MS0 gives tetragonal Co₂AgSn [P4/mmm, no. 123] a magnetic moment per atom of 0.73 μB per atom. GGA-PBEsol gives tetragonal MnCu₄ZnAl₂ [P4/mmm, no. 123] a magnetic moment per atom of 0.39 μB per atom. MS-PBEl gives orthorhombic PrNi₂In [Pmma, no. 51] a magnetic moment per atom of 0.53 μB per atom. PBEsol+SOC predicts that hexagonal GdCuSi [P6₃/mmc, no. 194] has a magnetic moment per atom of 2.34 μB per atom. Experiment gives GdCuSi (AlB2 type, P6/mmm) a saturation moment per atom of 2.3 μB. optB88-vdW predicts that NbVSe4 [R3m] (1 + 1 superlattice) has a magnetic moment per atom of 0.13 μB per atom. r²SCAN predicts that orthorhombic Nb₂Fe₃Pt₃ [Pmmm, no. 47] has a magnetic moment per atom of 0.49 μB per atom. r²SCAN gives tetragonal PtMn₂Ni₂ [P4/m, no. 83] (superlattice, 1/1 stacking) a magnetic moment per atom of 1.85 μB per atom. r²SCAN gives CeCuSi [P63/mmc] a magnetic moment per atom of 0.33 μB per atom. In experiments on CeCuSi (P63/mmc), the saturation moment per atom is 0.4 μB (powder, 4.2 K, magnetization to 35 T extrapolated to zero field).